{"formula": "rhombohedral BaCrF6", "sg": "#166", "case": "FM ordering", "xc": "r²SCAN", "density of states within about 0.4 eV of the Fermi level [states/eV per atom]": 0.426, "spin polarisation near the Fermi level [%]": 100, "largest spin moment on one atom [μB]": 2.017}
{"formula": "monoclinic TaNb10", "sg": "#12", "case": "external pressure of 5 GPa", "xc": "r²SCAN", "density of states within about 0.4 eV of the Fermi level [states/eV per atom]": 1.330}
{"formula": "Hf8NiAu3", "sg": "P4/mmm", "xc": "LDA", "density of states within about 0.4 eV of the Fermi level [states/eV per atom]": 0.560}
{"formula": "Sr2TiRuO6", "sg": "P4/mmm", "case": "P4/mmm order with 33% unlike pairs", "xc": "r²SCAN", "density of states within about 0.4 eV of the Fermi level [states/eV per atom]": 0.337, "energy relative to the Fm-3m order [meV/atom]": 34.47}
{"formula": "Ta3FeNi", "sg": "Cmme", "xc": "HSE06", "density of states within about 0.4 eV of the Fermi level [states/eV per atom]": 0.600, "spin polarisation near the Fermi level [%]": -12.23, "largest spin moment on one atom [μB]": 2.842}
{"formula": "hexagonal MoAl5", "sg": "#182", "xc": "AM05", "density of states within about 0.4 eV of the Fermi level [states/eV per atom]": 0.200}
{"formula": "YLu2Sc3Pd6", "sg": "Immm", "case": "+0.5% uniaxial strain along [001]", "xc": "HSE06", "density of states within about 0.4 eV of the Fermi level [states/eV per atom]": 0.502, "energy relative to the unstrained cell [meV/atom]": 0.160, "uniaxial stress, positive in tension [GPa]": 0.490}
{"formula": "VFe2C", "sg": "Pna21", "case": "-0.75% uniaxial strain along [100]", "xc": "GGA-PBEsol", "density of states within about 0.4 eV of the Fermi level [states/eV per atom]": 0.967, "spin polarisation near the Fermi level [%]": -14.73, "largest spin moment on one atom [μB]": 0.725, "energy relative to the unstrained cell [meV/atom]": 0.600, "uniaxial stress, positive in tension [GPa]": -2.558}
{"formula": "monoclinic ordered In0.625Ga0.375P", "sg": "#12", "xc": "r2SCAN+SOC", "density of states within about 0.4 eV of the Fermi level [states/eV per atom]": 0.429}
{"formula": "monoclinic Ir2Pb5", "sg": "#15", "case": "at the lattice parameters of Ir2In5", "xc": "r²SCAN", "density of states within about 0.4 eV of the Fermi level [states/eV per atom]": 0.500}
{"formula": "L10 PtMn", "xc": "MS-PBEl", "remark": "doubtful: the run may have ended in a false, metastable or unconverged electronic or spin state", "density of states within about 0.4 eV of the Fermi level [states/eV per atom]": 0.428}
{"formula": "tetragonal Mg2Sc2Pd3Pt9", "sg": "#139", "xc": "HISS", "density of states within about 0.4 eV of the Fermi level [states/eV per atom]": 0.614}
{"formula": "monoclinic Ba2Au6AlTl5", "sg": "#6", "xc": "r2SCAN+D4", "density of states within about 0.4 eV of the Fermi level [states/eV per atom]": 0.364}
{"formula": "monoclinic ordered WPtS1.5Se2.5", "sg": "#6", "xc": "LDA", "density of states within about 0.4 eV of the Fermi level [states/eV per atom]": 0.234}
{"formula": "orthorhombic Mn13Fe3", "sg": "#38", "xc": "GGA-PBEsol", "remark": "doubtful", "density of states within about 0.4 eV of the Fermi level [states/eV per atom]": 1.228, "spin polarisation near the Fermi level [%]": -9.16, "shear modulus (Hill average) [GPa]": 127.9, "Young's modulus (Hill average) [GPa]": 316.6, "largest spin moment on one atom [μB]": 1.427, "Poisson's ratio (Hill average)": 0.238}
{"formula": "tetragonal Cr2NiAg", "sg": "#123", "case": "at the lattice parameters of Cr2NiCu", "xc": "HSE03", "density of states within about 0.4 eV of the Fermi level [states/eV per atom]": 0.747, "largest spin moment on one atom [μB]": 3.165}
{"formula": "orthorhombic Mg4La4BiAs3O2", "sg": "#38", "xc": "GGA-PBEsol", "density of states within about 0.4 eV of the Fermi level [states/eV per atom]": 0.461, "shear modulus (Hill average) [GPa]": 48.73, "Young's modulus (Hill average) [GPa]": 121.2, "Poisson's ratio (Hill average)": 0.243, "longitudinal speed of sound in a polycrystal [km/s]": 4.766, "transverse speed of sound in a polycrystal [km/s]": 2.775}
{"formula": "monoclinic Co2Ni3Pt3Al4", "sg": "#6", "xc": "v2-sregTM", "density of states within about 0.4 eV of the Fermi level [states/eV per atom]": 0.659, "spin polarisation near the Fermi level [%]": -27.53, "largest spin moment on one atom [μB]": 1.603}
{"formula": "rhombohedral Fe6C3N2", "sg": "#166", "xc": "r2SCAN+rVV10", "density of states within about 0.4 eV of the Fermi level [states/eV per atom]": 0.792}
{"formula": "cubic NbMn2Ga", "sg": "#225", "case": "collinear AFM, moments changing sign from one (110) plane to the next", "xc": "r²SCAN", "density of states within about 0.4 eV of the Fermi level [states/eV per atom]": 0.559, "largest spin moment on one atom [μB]": 3.207, "energy relative to the ferromagnetic start [meV per Mn atom]": 101.9}
{"formula": "trigonal TaWSSe3", "sg": "#164", "case": "external pressure of 8 GPa", "xc": "HSE06+D3(BJ)", "density of states within about 0.4 eV of the Fermi level [states/eV per atom]": 0.285, "shear modulus (Hill average) [GPa]": 64.28, "Young's modulus (Hill average) [GPa]": 162.2, "elastic constant C11 [GPa]": 252.3, "elastic constant C12 [GPa]": 76.69, "elastic constant C13 [GPa]": 43.10}
{"formula": "rhombohedral Al4Zr2C5", "sg": "#166", "case": "uniaxial strain ε = +1.5% along [1-100]", "xc": "LDA", "density of states within about 0.4 eV of the Fermi level [states/eV per atom]": 0.174}
{"formula": "monoclinic BaAg2IrF8", "sg": "#10", "case": "(100)-plane biaxial strain: +4.5%, cell clamped out of plane", "xc": "r²SCAN", "density of states within about 0.4 eV of the Fermi level [states/eV per atom]": 0.330, "spin polarisation near the Fermi level [%]": -74.77, "largest spin moment on one atom [μB]": 0.675, "energy relative to the unstrained cell [meV/atom]": 19.71, "mean in-plane stress, positive in tension [GPa]": 4.453}
{"formula": "hexagonal Au2SnBi", "sg": "#187", "case": "P-6m2 ordered phase, 50% dissimilar pairs", "xc": "r²SCAN", "density of states within about 0.4 eV of the Fermi level [states/eV per atom]": 0.392, "energy relative to the P3m1 order [meV/atom]": 0.682}
{"formula": "MgO10", "sg": "P4/mmm", "xc": "r2SCAN-L", "density of states within about 0.4 eV of the Fermi level [states/eV per atom]": 0.830}
{"formula": "trigonal SrOsFeO6", "sg": "#162", "xc": "r²SCAN", "remark": "not the ground state", "density of states within about 0.4 eV of the Fermi level [states/eV per atom]": 0.417, "spin polarisation near the Fermi level [%]": -28.68, "largest spin moment on one atom [μB]": 2.396}
{"formula": "rhombohedral La2Fe17", "sg": "#166", "xc": "GGA-PBEsol", "density of states within about 0.4 eV of the Fermi level [states/eV per atom]": 1.425, "spin polarisation near the Fermi level [%]": -5.32, "largest spin moment on one atom [μB]": 2.443}
{"formula": "Zr4Pt7Ge6", "sg": "Im-3m", "case": "at 2.5 GPa", "xc": "r²SCAN", "density of states within about 0.4 eV of the Fermi level [states/eV per atom]": 0.696}
{"formula": "tetragonal Fe2Pd9Bi", "sg": "#139", "case": "I4/mmm ordered phase, 67% dissimilar pairs", "xc": "r²SCAN", "remark": "not the ground state", "density of states within about 0.4 eV of the Fermi level [states/eV per atom]": 0.651, "spin polarisation near the Fermi level [%]": -40.94, "largest spin moment on one atom [μB]": 3.662, "energy relative to the P4/mmm order [meV/atom]": 16.30}
{"formula": "CrHfCN", "sg": "P21/c", "xc": "HSE06", "density of states within about 0.4 eV of the Fermi level [states/eV per atom]": 0.104, "spin polarisation near the Fermi level [%]": 42.87, "largest spin moment on one atom [μB]": 2.620}
{"formula": "monoclinic VMoAlGe3", "sg": "#8", "case": "at the lattice parameters of VMoSiGe3", "xc": "TASK", "density of states within about 0.4 eV of the Fermi level [states/eV per atom]": 0.429}
{"formula": "hexagonal Ni2Mo3O8", "sg": "#186", "xc": "MS-PBEl", "remark": "doubtful: a label or description may not fit the structure that was computed", "density of states within about 0.4 eV of the Fermi level [states/eV per atom]": 0.267, "spin polarisation near the Fermi level [%]": -59.59, "largest spin moment on one atom [μB]": 1.643, "experiment": "ordered moment 1.47 μB (hexagonal, polar honeycomb M2Mo3O8 type, single crystal, for Ni, 2 K, single-crystal neutron diffraction)"}